First-principles data

According to hybrid DFT (HSE06), vacancy-ordered double perovskite Br6Cs2Te (space group Fm-3m) (+0.75% uniaxial strain along [001]) has a calculated lowest direct bandgap of 3.029 eV.
According to r2SCAN+D3(BJ), HfSe2 (space group R-3m) has a calculated lowest direct bandgap of 1.743 eV. As measured, HfSe2 (1T, P-3m1) has a smallest direct gap of 2.02 eV (reflectivity).
At the GW (G0W0@r2SCAN) level, CdNaS2Tl (space group P2/c) shows a calculated lowest direct bandgap of 2.740 eV.
At the AM05 level, BaCu2O2 (space group I4_1/amd) (+2% uniaxial strain along [001]) shows a calculated lowest direct bandgap of 1.567 eV.
At the vdW-DF-cx level, InAlSe3 (space group Cmc21) (-1.5% biaxial strain in the (010) plane) shows a calculated lowest direct bandgap of 1.389 eV.
At the mTASK level, perovskite BiInO3 (space group Pna2_1) shows a calculated lowest direct bandgap of 4.444 eV.
At the LAK level, Br2Cl4Cs2Te (space group I4/mmm) shows a calculated lowest direct bandgap of 2.766 eV.
At the hybrid DFT (HSE06) level, pyrite-type GeN2 (-0.5% biaxial strain in the (001) plane) shows a calculated lowest direct bandgap of 4.490 eV.
At the HSE12s level, GeMn2Se4 (space group I-42m) (-2.4% uniaxial strain along [001], other dimensions held) shows a calculated lowest direct bandgap of 2.408 eV and a largest local spin magnetic moment μ_spin of 4.422 μ_B.
According to DFT (r2SCAN), F5K2NaOTi (space group I4mm) has a calculated lowest direct bandgap of 4.524 eV.
At the r2SCAN+D3(BJ)+SOC level, CF3I3Si (space group C2/m) (at 4.5 GPa) shows a calculated lowest direct bandgap of 2.675 eV.
According to optPBE-vdW, Ag2S3SeSnSr (space group P1) (-1.5% uniaxial strain along [010]) (remark: doubtful: the gap is so narrow that the bands may be crossed or inverted) has a calculated lowest direct bandgap of 0.728 eV.